formula	space group	case	experiment	theory	remark	result
barium plutonium niobium oxide (Ba2PuNbO6)	C2/m, #12	-	-	r²SCAN	-	largest atomic moment 4.26 μB; magnetisation 0.37 T; lead of parallel spins over the best other order 1 meV per magnetic atom
USiB	Pnma, #62	-	-	r²SCAN	-	energy of formation -0.35 eV/atom
Li2MgSn	F-43m	-	-	HSE	-	computed least direct gap 2.06 eV
RbFeS2	C2/c	-	density = 3.21 g/cm³ (X-ray density, X-ray diffraction)	r²SCAN	-	density 3.15 g/cm³; cohesive energy 3.89 eV/atom
Ce-In compound CeIn4	Imma, #74	-	-	GGA-PBE	-	largest atomic moment 0.87 μB; magnetisation 0.00 T; size of the spin polarisation at Fermi level 0.0 %; lead of parallel spins over the best other order -7 meV per magnetic atom
lanthanum cobalt nitride (La9Co2N9)	I4/mmm, #139	-	-	r²SCAN	-	density 6.87 g/cm³; cohesive energy 5.73 eV/atom; states at Fermi level 0.30 per eV per atom
silver indium tungsten oxide (AgInW2O8)	P2/c, #13	-	-	HSE	-	energy of formation -1.79 eV/atom
silver sulfide (Ag2S3)	Cmcm, #63	-	-	r²SCAN+D4	-	volume 20.5 Å³/atom
palladium zirconium fluoride (PdZrF6)	R-3, #148	compare: mixture	-	GGA-PBEsol	-	volume in PBEsol 17.02 Å³ per atom; formation energy in PBEsol -2.686 eV per atom; largest moment on an atom in PBEsol 1.36 μB
ZrBr	C2/m	-	-	GGA-PBE	-	energy of formation -0.84 eV/atom
SrAlSbTe4	Pnma	-	-	r²SCAN	-	volume 37.8 Å³/atom
RbYS2	R-3m	-	volume = 26.95 Å³/atom (302 K, diffraction)	r²SCAN+rVV10	-	volume 27.0 Å³/atom
sodium thallium gadolinium chloride (Na2TlGdCl6)	R-3, #148	-	-	r²SCAN+rVV10	-	computed band gap 3.53 eV
SrSiF6	R-3m, #166	-	-	r²SCAN	-	volume 11.6 Å³/atom
copper chromium fluoride (CuCrF6)	P2_1/m, #11	-	-	r²SCAN+U	-	largest atomic moment 2.21 μB; magnetisation 0.00 T
Mn3Ni2PdAs3	Amm2	-	-	r²SCAN	-	energy of formation -0.40 eV/atom
nickel cobalt fluoride (NiCoF6)	R-3, #148	start: HSE06	-	DFT (HSE06)	-	band gap of the HSE06 run from which G0W0 starts 2.61 eV
RbLaO2	P63/mmc	-	-	GGA-PBE	-	energy of formation -2.58 eV/atom
Na2MoO6Se	P2_13, #198	-	-	r²SCAN+U	-	energy of formation -1.79 eV/atom
LaTi2Si2	I4/mmm	-	-	GGA-PBE	-	volume 20.0 Å³/atom
PdSeCl	C2/m, #12	-	-	r²SCAN+rVV10	-	volume 22.2 Å³/atom
YZrNS2	Fddd	-	-	r²SCAN	-	density 4.15 g/cm³; cohesive energy 6.11 eV/atom
KLi5P2	R-3m	-	-	r²SCAN	-	density 1.65 g/cm³; energy above competing phases 61 meV/atom; cohesive energy 2.61 eV/atom
Ag2SeS4	Fmm2, #42	-	-	GGA-PBE	-	density 3.17 g/cm³; energy above competing phases 30 meV/atom; cohesive energy 2.85 eV/atom
ZnSiO3 ilmenite	-	-	-	r²SCAN	-	electronic permittivity by r2SCAN 3.54
potassium titanium sulfide (K2TiS3)	Cmc2_1, #36	-	-	GGA-PBE	-	density 2.25 g/cm³; cohesive energy 4.09 eV/atom
Gd-Ru-Sn compound GdRu4Sn3	Im-3m, #229	-	-	r²SCAN	the magnetic order is undecided	net moment 0.88 μB/atom
zirconium iodide (ZrI3)	C2/m, #12	-	-	HSE	-	computed least direct gap 1.26 eV
cobalt chromium vanadium oxide (CoCrVO5)	C2/c, #15	-	-	r²SCAN	-	energy of formation -2.10 eV/atom
Ta-Ni-Be compound TaNi2Be	Fm-3m, #225	-	-	r²SCAN	-	shear modulus 9 GPa; Young's modulus 28 GPa
KCuI3	C2/m	-	-	HSE	-	computed least direct gap 0.73 eV
thallium thulium telluride (Tl3TmTe6)	Cm, #8	-	-	HSE	4f levels left out	computed band gap 0.26 eV